Simulation summary

formula  symmetry  theory  computed band gap [eV]  observed
CsCuSe  Cmce  hybrid DFT (HSE06)  1.8  -
NaLi2AlF6  R3  DD-r²SCANH  14.7  -
CsRb3F4  Pm-3m  DFT (PBE)  5.1  -
I2O5  P-1  r²SCAN+D3  3.2  -
KMgAlP2  I-4m2  DD-RSH-CAM  2.5  -
TlTaS3  P63mc  hybrid DFT (HSE06)  0.5  TlTaS3 (Pnma): optical gap 0.78 eV (at an unstated temperature)
Cu5Au2O8  Immm  DFT (r2SCAN)  0.0  -
Li2TaNbSe4  P-6m2  hybrid DFT (HSE06)  1.1  -